We ran r2SCAN on Sc2AgZn in Cmcm and found that its shear modulus is 36.9 GPa, its Young's modulus is 96.7 GPa, its Poisson ratio is 0.31, its density is 5.68 g/cm³, its hydrostatic bulk modulus is 84.8 GPa and its universal anisotropy index is 1.0.
When Rh2TiSi in I4/mmm, No. 139 is calculated with r2SCAN, the shear modulus is 72.0 GPa, the Young's modulus is 196 GPa, the Poisson ratio is 0.36, the density is 8.61 g/cm³, the hydrostatic bulk modulus is 237 GPa and the universal anisotropy index is 2.8.
We ran r2SCAN on Fe2Sb3As in Pm, No. 6 and found that its shear modulus is 57.9 GPa, its Young's modulus is 140 GPa, its Poisson ratio is 0.21, its density is 7.69 g/cm³, its hydrostatic bulk modulus is 72.2 GPa and its universal anisotropy index is 1.7.
When Ta2NbFe9 in R-3m, No. 166 is calculated with r2SCAN, the shear modulus is 81.1 GPa, the Young's modulus is 212 GPa, the Poisson ratio is 0.31, the density is 10.1 g/cm³, the hydrostatic bulk modulus is 181 GPa and the universal anisotropy index is 0.22.
When La2Ga in Pnma is calculated with r2SCAN, the shear modulus is 19.0 GPa, the Young's modulus is 49.4 GPa, the Poisson ratio is 0.30, the density is 6.51 g/cm³, the hydrostatic bulk modulus is 41.4 GPa and the universal anisotropy index is 0.09.
When Y3Mg3Au2Al in P-62m, No. 189 is calculated with r2SCAN, the shear modulus is 24.8 GPa, the Young's modulus is 66.7 GPa, the Poisson ratio is 0.34, the density is 6.09 g/cm³, the hydrostatic bulk modulus is 70.7 GPa and the universal anisotropy index is 5.1.
When MgNi4As2 in P42/mnm, No. 136 is calculated with r2SCAN, the shear modulus is 43.4 GPa, the Young's modulus is 119 GPa, the Poisson ratio is 0.37, the density is 7.30 g/cm³, the hydrostatic bulk modulus is 149 GPa and the universal anisotropy index is 0.53.
We ran r2SCAN on ZrPS in Immm and found that its shear modulus is 76.4 GPa, its Young's modulus is 189 GPa, its Poisson ratio is 0.24, its density is 4.70 g/cm³, its hydrostatic bulk modulus is 117 GPa and its universal anisotropy index is 0.31.
When La4Ir3Pd in Pmm2, No. 25 is calculated with r2SCAN, the shear modulus is 22.0 GPa, the Young's modulus is 61.1 GPa, the Poisson ratio is 0.39, the density is 10.6 g/cm³, the hydrostatic bulk modulus is 89.9 GPa and the universal anisotropy index is 0.86.
We ran r2SCAN on Zr(PO4)F in C2/c and found that its shear modulus is 40.1 GPa, its Young's modulus is 97.5 GPa, its Poisson ratio is 0.22, its density is 3.51 g/cm³, its hydrostatic bulk modulus is 33.8 GPa and its universal anisotropy index is 6.2.
We ran r2SCAN on Y4BSe3 in Cmmm and found that its shear modulus is 54.6 GPa, its Young's modulus is 133 GPa, its Poisson ratio is 0.22, its density is 5.42 g/cm³, its hydrostatic bulk modulus is 80.1 GPa and its universal anisotropy index is 0.33.
When SrNi2Al3 in Cmcm, No. 63 is calculated with r2SCAN, the shear modulus is 52.6 GPa, the Young's modulus is 132 GPa, the Poisson ratio is 0.26, the density is 4.58 g/cm³, the hydrostatic bulk modulus is 89.6 GPa and the universal anisotropy index is 0.71.
When Cu5Si in Cm, No. 8 is calculated with r2SCAN, the shear modulus is 52.5 GPa, the Young's modulus is 142 GPa, the Poisson ratio is 0.35, the density is 8.26 g/cm³, the hydrostatic bulk modulus is 162 GPa and the universal anisotropy index is 0.52. When Cu5Si (γ, β-Mn type, P4132) is measured, the density is 7.94 g/cm³.
We ran r2SCAN on CuInZrSe3 in P21/m, No. 11 and found that its shear modulus is 20.9 GPa, its Young's modulus is 52.7 GPa, its Poisson ratio is 0.26, its density is 5.72 g/cm³, its hydrostatic bulk modulus is 34.5 GPa and its universal anisotropy index is 0.89.
We ran r2SCAN on AuTl2 in I4/mcm, No. 140 and found that its shear modulus is 7.6 GPa, its Young's modulus is 21.5 GPa, its Poisson ratio is 0.42, its density is 13.1 g/cm³, its hydrostatic bulk modulus is 45.2 GPa and its universal anisotropy index is 0.90.
When GaSe2 in P-1, No. 2 is calculated with r2SCAN+rVV10, the shear modulus is 13.9 GPa, the Young's modulus is 34.8 GPa, the Poisson ratio is 0.25, the density is 4.92 g/cm³, the hydrostatic bulk modulus is 19.2 GPa and the universal anisotropy index is 3.9.
We ran r2SCAN on ScHfNi2 in Amm2, No. 38 and found that its shear modulus is 38.8 GPa, its Young's modulus is 106 GPa, its Poisson ratio is 0.36, its density is 8.80 g/cm³, its hydrostatic bulk modulus is 129 GPa and its universal anisotropy index is 0.66.
We ran r2SCAN on GdCu4In in F-43m and found that its shear modulus is 54.6 GPa, its Young's modulus is 141 GPa, its Poisson ratio is 0.29, its density is 9.34 g/cm³, its hydrostatic bulk modulus is 114 GPa and its universal anisotropy index is 0.17.
We ran r2SCAN on ZrRhB4 in Pbam, No. 55 and found that its shear modulus is 142 GPa, its Young's modulus is 361 GPa, its Poisson ratio is 0.27, its density is 6.89 g/cm³, its hydrostatic bulk modulus is 260 GPa and its universal anisotropy index is 0.31.
We ran r2SCAN+rVV10 on Ag2GeSe2S in Cmc21, No. 36 and found that its shear modulus is 12.8 GPa, its Young's modulus is 35.5 GPa, its Poisson ratio is 0.39, its density is 5.54 g/cm³, its hydrostatic bulk modulus is 49.5 GPa and its universal anisotropy index is 0.46.
We ran r2SCAN+U on Y3Fe5O12 in Ia-3d and found that its shear modulus is 76.5 GPa, its Young's modulus is 199 GPa, its Poisson ratio is 0.30, its density is 5.15 g/cm³, its hydrostatic bulk modulus is 165 GPa and its universal anisotropy index is 0.00. In experiments on it, the shear modulus is 78.1 GPa (garnet, 296 K, Hill average of single-crystal stiffnesses), the Young's modulus is 206 GPa, the Poisson's ratio is 0.29, the density is 5.17 g/cm³ (cubic, single crystal, 298 K) and the bulk modulus is 161.5 GPa (garnet, single crystal, 296 K, from single-crystal stiffnesses).
We ran r2SCAN on AuVS2 in R-3m, No. 166 and found that its shear modulus is 30.8 GPa, its Young's modulus is 81.5 GPa, its Poisson ratio is 0.32, its density is 6.84 g/cm³, its hydrostatic bulk modulus is 57.3 GPa and its universal anisotropy index is 2.9.
We ran r2SCAN+rVV10 on SnPO3F in P21/c, No. 14 and found that its shear modulus is 21.2 GPa, its Young's modulus is 50.0 GPa, its Poisson ratio is 0.18, its density is 4.14 g/cm³, its hydrostatic bulk modulus is 22.9 GPa and its universal anisotropy index is 0.90.
When Ba2NbMoN5 in Cmc21, No. 36 is calculated with r2SCAN, the shear modulus is 35.5 GPa, the Young's modulus is 94.1 GPa, the Poisson ratio is 0.32, the density is 5.87 g/cm³, the hydrostatic bulk modulus is 87.9 GPa and the universal anisotropy index is 2.0.
We ran r2SCAN on Sr5Ge2Sb in I4/mcm, No. 140 and found that its shear modulus is 26.2 GPa, its Young's modulus is 62.8 GPa, its Poisson ratio is 0.20, its density is 4.34 g/cm³, its hydrostatic bulk modulus is 34.2 GPa and its universal anisotropy index is 0.18.
When La2AgZn3Ga4 in P-4m2, No. 115 is calculated with r2SCAN, the shear modulus is 44.4 GPa, the Young's modulus is 112 GPa, the Poisson ratio is 0.27, the density is 7.18 g/cm³, the hydrostatic bulk modulus is 80.2 GPa and the universal anisotropy index is 0.25.
When Fe4CoAl5 in P4/mmm, No. 123 is calculated with r2SCAN, the shear modulus is 97.7 GPa, the Young's modulus is 239 GPa, the Poisson ratio is 0.22, the density is 5.63 g/cm³, the hydrostatic bulk modulus is 143 GPa and the universal anisotropy index is 0.33.
When BaMgAu2Zn in I-4m2, No. 119 is calculated with r2SCAN, the shear modulus is 17.8 GPa, the Young's modulus is 48.1 GPa, the Poisson ratio is 0.35, the density is 8.63 g/cm³, the hydrostatic bulk modulus is 54.5 GPa and the universal anisotropy index is 0.47.
When YMg5Ir in Cmcm is calculated with r2SCAN, the shear modulus is 30.3 GPa, the Young's modulus is 77.2 GPa, the Poisson ratio is 0.27, the density is 4.39 g/cm³, the hydrostatic bulk modulus is 56.4 GPa and the universal anisotropy index is 1.1.
We ran r2SCAN on YbAuSb in P63mc and found that its shear modulus is 25.6 GPa, its Young's modulus is 68.2 GPa, its Poisson ratio is 0.33, its density is 11.3 g/cm³, its hydrostatic bulk modulus is 63.2 GPa and its universal anisotropy index is 0.97.
We ran r2SCAN+rVV10 on K2HgS2 in Pbcm, No. 57 and found that its shear modulus is 9.8 GPa, its Young's modulus is 25.2 GPa, its Poisson ratio is 0.29, its density is 3.83 g/cm³, its hydrostatic bulk modulus is 18.4 GPa and its universal anisotropy index is 0.56.
When Y2Rh2Sb in Immm, No. 71 is calculated with r2SCAN, the shear modulus is 35.2 GPa, the Young's modulus is 96.1 GPa, the Poisson ratio is 0.36, the density is 7.95 g/cm³, the hydrostatic bulk modulus is 117 GPa and the universal anisotropy index is 1.9.